{"formula": "ordered CsCl0.5I0.5", "sg": "R-3m", "xc": "PBE0@PBE", "calculated bandgap [eV]": 5.96}
{"formula": "ordered Sn0.25Si0.25Ge0.5", "sg": "I-42d", "case": "(110) surface, H-passivated thin film, t = 4.2 Å", "xc": "r²SCAN", "conduction band minimum below the vacuum level [eV]": 2.90}
{"formula": "δ′-NbN", "case": "(10-10) surface, 10.2 Å thick layer", "xc": "r²SCAN", "workfunction [eV]": 3.80, "experiment": "NbN (phase not stated): work function 3.92 eV"}
{"formula": "chalcopyrite AgGaSe2", "case": "S at the Se position, 1 in every 16 substituted", "xc": "LDA", "remark": "doubtful: it includes the strain energy of another functional's geometry", "substitution energy E_sub [eV]": -0.37}
{"formula": "PbS", "sg": "P63mc", "case": "(10-10) surface, 7.1 Å thick layer", "xc": "LDA", "conduction band minimum below the vacuum level [eV]": 4.53, "experiment": "PbS (Fm-3m): electron affinity 4.6 eV (300 K)"}
{"formula": "Sb4SeTe5", "sg": "P2/m", "case": "sheet, 1 layer", "xc": "PBE+D3(BJ)", "IP [eV]": 4.88}
{"formula": "In2GaP2As", "sg": "Imm2", "case": "(010) surface, 6.1 Å thick layer", "xc": "vdW-DF-C09", "remark": "doubtful: it includes the strain energy of another functional's geometry", "surface energy γ [J/m2]": 0.89}
{"formula": "ordered Sb2Se1.5Te1.5", "sg": "C2/m", "xc": "PBE+D3(BJ)", "E_form [eV atom⁻¹]": -0.19}
{"formula": "Si2CGe", "sg": "R3m", "case": "(11-20) surface, 6.9 Å film", "xc": "revPBE", "density of electronic states g(E) within roughly 0.2 eV on either side of the Fermi level [states/eV per atom]": 0.290}
{"formula": "LaP3O9", "sg": "C2221", "case": "neutral O vacancy defect (site 4 of 5), 26 atoms/cell", "xc": "r²SCAN", "mean radial shift ⟨Δr⟩ of the defect's first neighbours (negative if inward) [Å]": -0.179, "largest host-atom relaxation distance [Å]": 0.276}
{"formula": "Laves phase CsBi2", "sg": "Fd-3m", "case": "neutral Bi vacancy defect, 24 atoms/cell", "xc": "r²SCAN", "mean radial shift ⟨Δr⟩ of the defect's first neighbours (negative if inward) [Å]": 0.123, "largest host-atom relaxation distance [Å]": 0.175}
{"formula": "C", "case": "F substituting for C in a sheet, under +3.2% of biaxial strain in its plane, 1 in 32", "xc": "HSE03", "IP [eV]": 5.14}
{"formula": "In2Ga3As5", "sg": "C2", "case": "(100) surface, 18.5 Å film", "xc": "HSE06@PBE", "calculated bandgap [eV]": 1.40, "experiment": "Ga0.6In0.4As (alloy, F-43m): band gap 0.9 eV (polycrystal, direct, n-type, extrapolated to 0 K, optical absorption)"}
{"formula": "MnHgSeTe", "sg": "P3m1", "case": "(11-20) surface, 4.4 Å thick layer", "xc": "LDA", "remark": "not the ground state", "max. atomic spin moment m_s [Bohr magnetons]": 4.734}
{"formula": "alpha-Si3N4", "sg": "P31c", "case": "neutral Si vacancy defect (site 2 of 2), 28-atom supercell, N-rich conditions", "xc": "MACE-MPA-0 (machine-learned potential)", "formation enthalpy [eV]": 8.79}
{"formula": "AgCuGa2O4", "sg": "P-6m2", "case": "neutral Ga vacancy, 32-atom cell, from the pure elements", "xc": "GGA-PBE", "remark": "doubtful: it includes the strain energy of another functional's geometry", "formation enthalpy [eV]": 6.96}
{"formula": "anatase-type ZrO2", "sg": "I41/amd", "xc": "GGA-PBEsol", "V/N [Å³ per atom]": 14.2, "experiment": "ZrO2 (P21/c): volume 11.70 Å³/atom (diffraction)"}
{"formula": "Ru5Rh2", "sg": "C2/m", "case": "(100) surface, 8.8 Å film", "xc": "rev-vdW-DF2", "workfunction [eV]": 5.08}
{"formula": "Ga2PAs", "sg": "R3m", "case": "Ge substituting for As (site 1 of 2), 1 in 8", "xc": "GGA-PBEsol", "lattice parameter a [Å]": 3.914, "lattice constant c [Å]": 38.67, "average distance from the impurity site to the 4 nearest atoms [Å]": 2.411, "relative change in volume per atom [%]": 0.067}
{"formula": "PbCO3", "case": "(010) film, about 8 Å thick, with S for the outermost O", "xc": "GGA-PBEsol", "nearest-neighbor distance averaged over all atoms [Å]": 1.581, "z_max − z_min of the atomic positions [Å]": 8.187, "separation between a replacement atom and the closest atom in the rest of the thin film [Å]": 1.706}
{"formula": "La2YLuO6", "sg": "Cm", "case": "(010) surface, 7.6 Å thick layer", "xc": "MACE-MPA-0 (machine-learned potential)", "surface energy γ [J/m2]": 0.96}
{"formula": "AuCu3-type YIn3", "sg": "Pm-3m", "xc": "PET-MAD-S 1.6 (machine-learned potential)", "G_Hill [GPa]": 26.77, "Young's modulus (Voigt–Reuss–Hill average) [GPa]": 68.82, "elastic constant C11 [GPa]": 81.30, "elastic constant C12 [GPa]": 39.47, "elastic constant C44 [GPa]": 31.58, "Voigt-Reuss-Hill Poisson ratio ν_VRH": 0.285}
{"formula": "SnPtSe4", "sg": "C2/m", "case": "atomically thin sheet, 2 layers thick", "xc": "HSEsol", "calculated lowest direct bandgap [eV]": 1.382}
{"formula": "ZnIn2", "sg": "I4/mcm", "case": "(101) surface, 10.8 Å thick layer", "xc": "GGA-PBE", "workfunction [eV]": 3.93}
{"formula": "ordered AlAs0.2Sb0.8", "sg": "Cm", "xc": "PET-OMAD-S (machine-learned potential)", "bulk elastic modulus [GPa]": 54}
{"formula": "rhombohedral Bi2Se3", "sg": "R-3m", "case": "sheet, 2 layers", "xc": "LDA", "IP [eV]": 5.68}
{"formula": "Al2InAs2Sb", "sg": "I-4m2", "xc": "SevenNet-l3i5 (machine-learned potential)", "In3As2Sb–Al3As2Sb mixing energy (I-4m2 endmembers as reference) [meV per atom]": 16.53}
{"formula": "VB", "case": "(001) slab, approx. thickness 9 Å, Ni instead of the outermost V", "xc": "GGA-PBEsol", "workfunction [eV]": 5.42}
{"formula": "ordered Sc0.5Al0.5N", "sg": "P4/mmm", "xc": "vdW-DF2", "bulk elastic modulus [GPa]": 182}
{"formula": "Sn3Ge4SeTe6", "sg": "Cm", "case": "Ga substituting for Ge (site 1 of 4), 1 in 12", "xc": "AM05", "remark": "doubtful: it includes the strain energy of another functional's geometry", "substitution energy E_sub [eV]": -0.02}
{"formula": "YSc4N5", "sg": "I4/mmm", "xc": "PET-OMAD-S (machine-learned potential)", "elastic constant C44 [GPa]": 149.8}
{"formula": "Ga2Al2GeO8", "sg": "C2/m", "xc": "LDA", "remark": "doubtful: it includes the strain energy of another functional's geometry", "E_form [eV atom⁻¹]": -2.57}